Compound	Symmetry	Method	Result	experiment
MgMoN2	P-6m2	DFT (r2SCAN)	bulk elastic modulus 258 GPa	-
ZrCeBa2O6	R-3	DFT (r2SCAN)	formation enthalpy -3.50 eV/atom	-
FeMnLaS4	Imma	DFT (r2SCAN)	magnetic moment 0.00 μ_B/atom	-
FeCuO2	P42/mmc	hybrid DFT (HSE06)	magnetic moment 0.00 μ_B/atom	FeCuO2 (delafossite, rhombohedral, R-3m): saturation moment per atom 1.25 μB (powder, in a saturating field, 8 K, pulsed-field magnetization)
Ba8Cu3Nb5O24	Amm2	DFT (r2SCAN)	rigidity modulus 65 GPa; modulus of elasticity 165 GPa	-
Be4Co3Al5O16	Pm	r²SCAN+U	magnetic moment 0.00 μ_B/atom	-
TiCa2F6	Immm	r²SCAN+U	formation enthalpy -3.95 eV/atom	-
Sn4Sc3B	P1	DFT (r2SCAN)	ρ 6.13 g/cm³; ΔE vs. competing phases 86 meV per atom; cohesive energy of the solid 4.44 eV/atom; D(EF) 0.46 per eV per atom	-